* SnSe2 in R-3m: HSE theoretical least direct gap 1.24 eV, theoretical band gap with spin-orbit coupling 0.96 eV, theoretical least direct gap with spin-orbit coupling 1.12 eV [experiment: SnSe2 (P-3m1): smallest direct gap = 1.62 eV (optical measurement); SnSe2 (phase not stated): band gap = 1.0 eV (single crystal, indirect, forbidden transitions, optical absorption)]
* H-type La₂Si₂O₇: HSE theoretical least direct gap 6.60 eV, theoretical band gap with spin-orbit coupling 6.55 eV
* monoclinic Cs₃SrCr₂Cl₉ in C2: HSE theoretical least direct gap 2.47 eV
* monoclinic C₁₃H₁₀Cl₂N₂O in C2/c: HSE theoretical least direct gap 4.46 eV, theoretical band gap with spin-orbit coupling 4.33 eV
* orthorhombic RbCa₂Br₅ in Immm: r2SCAN+rVV10 theoretical least direct gap 4.48 eV
* tetragonal LaCu₂PuO₂Te₂ in P4mm: HSE theoretical least direct gap 1.89 eV
* monoclinic C₁₂H₈CoN₄O₂ in P2₁/c: HSE theoretical least direct gap 2.97 eV
* RbNa2ZrF8 in P2/m: HSE theoretical least direct gap 4.55 eV
* monoclinic Sr₇Pd₄O₁₅ in Pc: r²SCAN theoretical least direct gap 1.47 eV
* CsCl2F in P4/mmm: r2SCAN+rVV10 theoretical least direct gap 2.92 eV
* orthorhombic TiBrCl₂ in Amm2: HSE theoretical least direct gap 2.46 eV
* Pa2Am4O11 in C2: HSE theoretical least direct gap 2.17 eV
* trigonal RbNaPbF₆ in P312: HSE theoretical least direct gap 5.84 eV, theoretical band gap with spin-orbit coupling 5.84 eV, theoretical least direct gap with spin-orbit coupling 5.84 eV
* orthorhombic AgScZrS₄ in Imma: HSE theoretical least direct gap 1.39 eV, theoretical band gap with spin-orbit coupling 1.39 eV
* Sr2HgSb2 in Cmc21: HSE theoretical least direct gap 0.64 eV, theoretical band gap with spin-orbit coupling 0.44 eV, theoretical least direct gap with spin-orbit coupling 0.44 eV
* triclinic C₁₁H₁₇NO₃S in P-1: HSE theoretical least direct gap 5.10 eV, theoretical band gap with spin-orbit coupling 5.10 eV